Simulation summary

According to r²SCAN, cubic PtAg3 [No. 221] has a pressure coefficient of the highest-frequency mode of 3.4 cm-1/GPa, a mode Grüneisen parameter γ(ω_max) of 2.65, a lowest Grüneisen parameter among modes from 50 cm-1 upward of 2.4 and an elastic bulk modulus of 136 GPa.

Measurements on Mg2TiO4 (cubic inverse spinel, Fd-3m) find a bulk modulus of 152 GPa (ultrasonic measurements). According to r²SCAN, inverse spinel magnesium orthotitanate [No. 74] has a pressure coefficient of the highest-frequency mode of 4.6 cm-1/GPa, a mode Grüneisen parameter γ(ω_max) of 1.05, a lowest Grüneisen parameter among modes from 50 cm-1 upward of 0.15 and an elastic bulk modulus of 160 GPa.

At the r²SCAN level, orthorhombic LaMg2Ni [No. 63] shows a pressure coefficient of the highest-frequency mode of 5.3 cm-1/GPa, a mode Grüneisen parameter γ(ω_max) of 1.08, a lowest Grüneisen parameter among modes from 50 cm-1 upward of 0.4 and an elastic bulk modulus of 53 GPa.

According to r²SCAN, tetragonal KNaPrTaO5 [No. 129] has a pressure coefficient of the highest-frequency mode of 8.6 cm-1/GPa, a mode Grüneisen parameter γ(ω_max) of 0.84, a lowest Grüneisen parameter among modes from 50 cm-1 upward of 0.3 and an elastic bulk modulus of 80 GPa.